With optB88-vdW+U, we obtain for Zn3S2Te (space group P3m1) a volume of 22.6 Å³ per atom.
Calculations on BiLi2SbSe4 (space group No. 10) (on the lattice of Li2BiSbS4) with TASK yield a calculated band gap of 1.45 eV.
With hybrid DFT (HSE06), we obtain for TiNi2Si2 (space group I4/mmm) (remark: without LO-TO splitting) a highest zone-center phonon of 559 cm⁻¹.
With hybrid DFT (HSE06), we obtain for CuV2O6 (space group P-1) (-1% uniaxial strain along [001]) a lattice constant a of 3.605 Å, a lattice constant b of 5.068 Å, a lattice constant c of 6.726 Å, a density of 3.695 g/cm³, a mean distance to the nearest neighbour of 1.718 Å and a shortest distance from V to its first shell of neighbours of 1.629 Å. Measurements on CuV2O6 (P-1) find a = 3.543 Å (diffraction, on the paper's own axes).
Calculations on ordered In0.6Ga0.4P0.8As0.2 (space group No. 44) (-1% biaxial strain in the (001) plane) with hybrid DFT (HSE06) yield a lowest optical phonon at the zone centre (negative if imaginary) of 53.75 cm⁻¹.
Calculations on MgZn3O4 (space group R-3m) with N12-SX yield a calculated band gap of 3.38 eV. In the lab, Mg0.25Zn0.75O (alloy, wurtzite, P63mc) shows a band gap of 3.8 eV (film, 300 K, optical absorption).
Calculations on ordered Hf0.5Ti0.5Ag (space group No. 99) with PET-MAD-S 1.6 (machine-learned potential) yield a lowest optical phonon at the zone centre (negative if imaginary) of 115.7 cm⁻¹.
With Stillinger-Weber (force field), we obtain for ordered Cd0.25Hg0.75S (space group No. 160) (at 0.5 GPa) a volume of 24.9 Å³ per atom.
With DFT (PBEsol), we obtain for discandium carbide (space group No. 58) a formation energy of -0.42 eV per atom.
With rVV10, we obtain for PtSe8Zr3 (space group No. 164) a lowest optical phonon at the zone centre (negative if imaginary) of 17.89 cm⁻¹.
Calculations on AlAuHf (space group No. 216) with DFT (r2SCAN) yield an electron effective mass of 0.38 electron masses.
Calculations on AlN4Sc2Y (space group No. 166) with PET-OMat-S (machine-learned potential) (remark: without LO-TO splitting) yield a highest zone-center phonon of 646 cm⁻¹.
Calculations on AgF2K (space group No. 194) (-3% biaxial strain in the (11-20) plane) with DFT (PBEsol) (remark: without LO-TO splitting) yield a highest zone-center phonon of 349 cm⁻¹.
With DFT-LDA, we obtain for Cl6K2RbSc (space group No. 148) (+0.5% uniaxial strain along [11-20]) a volume of 29.2 Å³ per atom.
Calculations on AlLaLuO6Y (space group No. 146) with DFT (PBEsol) yield a volume of 12.3 Å³ per atom.
Calculations on InO3Pb (space group No. 162) with PBE0-1/3+SOC yield a volume of 17.8 Å³ per atom.